Q: What does r2SCAN give for Ag2 F6 U1 (space group P-62m)?
A: The magnetic moment per atom is 0.2 Bohr magnetons per atom.

Task: estimate the PBEsol+D3(BJ) result for Cd1 K1 Na1 S4 Sn1 (space group C2) (remark: doubtful: the cells may differ in a second way, such as a distortion that only some of them made, so their differences needn't come from the stated change).
Answer: theoretical energy gap 1.3 eV

Q: What does PET-MAD-S 1.6 (machine-learned potential) give for Au2 Cu1 In1 (space group Fm-3m) (remark: without LO-TO splitting)?
A: The highest phonon wavenumber at q = 0 (without LO–TO splitting) is 136 cm^-1.

Q: What does HSE06+D3 give for Ga1 In3 Se3 Te1 (space group R3m) (uniaxial strain ε = -2.4% along [11-20])?
A: The atomic volume is 30 Å3/atom.

Task: estimate the r2SCAN result for Bi2 O7 Zn2 (space group C2/m) (remark: doubtful: the gap is so narrow that the bands may be crossed or inverted).
Answer: theoretical direct band gap 0.191 eV

Q: What does LDA give for Al1 In1 Pt2 Ta2 (space group P-4m2) (remark: doubtful)?
A: The static dielectric constant is 28.

Q: What does PET-OMat-S (machine-learned potential) give for Cl6 Cs2 U1 (space group P-3m1)?
A: The atomic volume is 36 Å3/atom.
When it is measured, the volume is 32.61 Å³/atom (diffraction).

Task: estimate the vdW-DF-cx result for Co1 Rh5 (space group P-3m1).
Answer: magnetic moment per atom 0.3 Bohr magnetons per atom

Task: estimate the MS1 result for B4 Co3 Fe4 Pt1 (space group Amm2).
Answer: magnetic moment per atom 1.1 Bohr magnetons per atom

Task: estimate the TASK result for Bi1 Ca2 I1 (space group R-3m) (in the unit cell of Sr2BiI).
Answer: theoretical energy gap 2.6 eV

Q: What does PET-OMat-S+D3(BJ) (machine-learned potential) give for Xe (space group P63/mmc) (at 1.5 gigapascals)?
A: The bulk elastic modulus is 10 GPa.
In experiments on Xe (fcc, Fm-3m) at ambient pressure, the bulk modulus is 3.6 GPa (low temperature).

Task: estimate the MACE-MPA-0 (machine-learned potential) result for La2NiAl4Si2 (space group I4/mmm) (remark: without LO-TO splitting).
Answer: highest phonon wavenumber at q = 0 (without LO–TO splitting) 331 cm^-1

Task: estimate the HSE06 result for Cs2GeClBr3 (space group Immm) (remark: doubtful).
Answer: optical reflectance for 589 nm light 16.73 % and absorption index k at 589 nm 0.009

Task: estimate the rev-vdW-DF2 result for ZrSe3 (space group Cmcm) (at 1 GPa).
Answer: density of electronic states g(E) within roughly 0.2 eV on either side of the Fermi level 0.145 states/eV per atom

Task: estimate the r2SCAN result for UCo2P2 (space group P4/nmm).
Answer: C13 127.9 GPa, C33 343.3 GPa, C44 111.5 GPa, largest local magnetic moment (spin contribution) 1.615 μ_B, Poisson's ratio ν_H in the Hill approximation 0.287 and v_L (polycrystal) 5.584 km s⁻¹

Task: estimate the rev-vdW-DF2 result for Br1 Cl1 O2 Tl2 (space group Pmm2).
Answer: formation energy per atom -0.8 eV per atom

Q: What does r2SCAN give for In1 Pb1 Sb1 (space group P63mc) (under biaxial strain of +1.5% in the (0001) plane)?
A: The out-of-plane strain normal to (0001) is -1.271 %.

Q: What does r2SCAN give for Ag1 Mg1 Se4 Zn2 (space group Ama2)?
A: The density of electronic states g(E) within roughly 0.4 eV on either side of the Fermi level is 0.390 states/eV per atom and the energy relative to the ordered I-42m structure is -13.22 meV atom⁻¹.

Task: estimate the PBEsol+DMFT result for Ba3 Fe1 O9 Sn2 (space group P-3m1) (at 10 gigapascals).
Answer: theoretical energy gap 0.0 eV

Q: What does r2SCAN give for α-MoB (at 2 gigapascals)?
A: The volume change is -0.609 %.

Task: estimate the rev-vdW-DF2 result for Ga1 Ir7 (space group Fm-3m).
Answer: atomic volume 14 Å3/atom

Q: What does HISS give for Co4 Fe2 Mn1 Pt2 (space group P3m1) (under biaxial strain of +1% in the (0001) plane) (remark: doubtful: the cells may be in different spin or electronic states, so their differences needn't come from the stated change)?
A: The magnetic moment per atom is 2.1 Bohr magnetons per atom.

Q: What does PET-OMat-S (machine-learned potential) give for Hf2FePdP2 (space group P-4m2)?
A: The C44 is 71.70 GPa, the Poisson's ratio ν_H in the Hill approximation is 0.314, the v_L (polycrystal) is 4.941 km s⁻¹, the S-wave velocity of the polycrystalline material is 2.575 km s⁻¹ and the Debye temperature from elastic wave velocities is 335.6 K.

Task: estimate the r2SCAN result for Ir1 Mg2 Pt9 (space group P4/mmm).
Answer: C13 182.5 GPa, C33 320.9 GPa, C44 108.2 GPa, Poisson's ratio ν_H in the Hill approximation 0.324, v_L (polycrystal) 4.393 km s⁻¹ and S-wave velocity of the polycrystalline material 2.240 km s⁻¹

Task: estimate the PBEsol result for Ga1 In1 O4 Zn1 (space group R3m) (under biaxial strain of +0.5% in the (10-10) plane).
Answer: theoretical direct band gap 1.106 eV
Measurements on unstrained Ga1 In1 O4 Zn1 (R-3m) find a band gap of 3.27 eV (powder, optical gap).

Q: What does r2SCAN give for Ba2 Cd1 N2 (space group I4/mmm) (uniaxial strain ε = +1% along [110])?
A: The atomic volume is 24 Å3/atom.

Q: What does HSEsol give for Ag1 Fe1 Se4 Sn1 (space group Imma) ((001) plane strained biaxially by +2%, remaining dimensions unchanged)?
A: The largest local magnetic moment (spin contribution) is 1.422 μ_B.

Q: What does HSE06 give for Ga1 Hf4 In1 Pt4 Sb2 (space group I-4)?
A: The theoretical energy gap is 1.3 eV.

Task: estimate the HSE06+D3(BJ) result for Nb1 Pt3 S8 (space group P-3m1).
Answer: density of electronic states g(E) within roughly 0.4 eV on either side of the Fermi level 0.131 states/eV per atom

Q: What does EV93 give for Nb3SnC (space group Cmcm) (+3% biaxial strain in the (100) plane) (remark: doubtful)?
A: The density of electronic states g(E) within roughly 0.2 eV on either side of the Fermi level is 0.707 states/eV per atom.

Task: estimate the r2SCAN result for C2 F3 N1 (space group Cmc21) (at 3 gigapascals).
Answer: m_e* 2.01 m_0

Task: estimate the r2SCAN result for Ta5Al2C3 (space group R-3m).
Answer: formation energy per atom -0.7 eV per atom